Simulation summary

1. InHOSe [P21/m]: r2SCAN ⟨d⟩ from the In site to its 3 NNs 2.308 Å
2. gallium nitride, under biaxial strain of +1% in the (11-20) plane: DD-r2SCANH calculated band gap Eg 3.5 eV; vs observed: unstrained GaN (hexagonal, P63mc): band gap 3.36 eV (300 K)
3. Pb3ZnTe4 [R3m, No. 160]: SevenNet-0 (machine-learned potential) (remark: doubtful: it relaxed to a cell whose proportions differ from the given one's by over 8%) formation energy -0.4 eV/atom
4. wurtzite SiGe [P63mc, No. 186], [11-20]–[0001] shear strain: +1.2%: HSE06 wavenumber of the lowest-lying optical phonon at the Brillouin zone centre (negative if imaginary) 77.04 cm-1
5. Sr3GeO5 [P-43m, No. 215]: HSE06 cell volume per atom 17 Å³ per atom
6. Sn8PtIn3 [Pm-3m, No. 221]: r2SCAN+SOC (remark: doubtful) density of states N(E) averaged over approximately EF ± 0.4 eV 0.371 states/eV per atom
7. β-CuCNS [P63mc, No. 186], [0001]–[1-100] shear strain: +1.8%: DD-r2SCANH calculated band gap Eg 3.8 eV; vs observed: unstrained CuCNS (P63mc): band gap 3.6 eV
8. Ga2AgGe [P4/mmm, No. 123]: PBEsol cell volume per atom 18 Å³ per atom
9. TiGeO4 [C2/m, No. 12]: TM (remark: doubtful: it includes the strain energy of another functional's geometry) formation energy -2.4 eV/atom
10. epsilon-dititanium nitride [P42/mnm, No. 136]: HISS density of states N(E) averaged over approximately EF ± 0.2 eV 0.352 states/eV per atom
11. TiHf3S8 [R-3m, No. 166]: PBEsol formation energy -1.5 eV/atom
12. Ga2PbS2Se2 [Cccm, No. 66]: optB88-vdW orientationally averaged effective hole mass (harmonic average) 0.566 m0
13. NiFe2Hf3 [P4/mmm, No. 123], [100] axis strained uniaxially by +1%: r2SCAN lattice parameter c 9.522 Å, density 12.62 g/cm³, mean nearest-neighbor separation 2.715 Å, minimum first-shell coordination distance d_min of Fe 2.710 Å, first-shell Fe bond distance (max.) 2.713 Å, mean transverse normal strain -0.265 %
14. Ca4PI5 [C2/m]: MS0 cell volume per atom 37 Å³ per atom
15. Pb4Mg2S3Se3 [Cm, No. 8]: HSE06 wavenumber of the lowest-lying optical phonon at the Brillouin zone centre (negative if imaginary) 37.86 cm-1
16. Ge5C3 [R3m, No. 160]: HISS calculated band gap Eg 0.0 eV